DFT results

Crystal; Symmetry; Case; Theory; Remark; Computed bandgap [eV]; experimental value
In4GaPAs4(100) surface; I-4m2, #119; 8.4 Å thick; HSE06; -; 1.6; -
aluminum indium sulfide AlInS3; R3c, #161; -; HSE06@PBE; -; 2.6; -
wolframite indium orthoniobate(001) surface; -; 7.8 Å thick; HSE06@PBE; -; 4.3; -
B2 YIr(110) surface; Pm-3m, #221; 19.1 Å thick; r2SCAN; -; 0.0; -
δ-TiH2; Fm-3m; (111) surface, 23.0 Å film; PBE; -; 0.0; bulk TiH2 (Fm-3m): band gap 0 eV (metallic, no gap)
elemental silicon-I(001) surface; -; hydrogen-terminated film, 9.6 Å thick; HSE06; -; 2.0; bulk Si (diamond cubic, Fd-3m): band gap 1.12 eV (300 K, absorptance spectroscopy with Tauc analysis)
Ni3Bi4; C2/m; (001) surface, 10.9 Å film; PBEsol; -; 0.0; -
LaYGeI2; R3m, #160; 2D slab, number of layers: 2; HSE06; doubtful: the run may have ended in a false, metastable or unconverged electronic or spin state; 0.3; -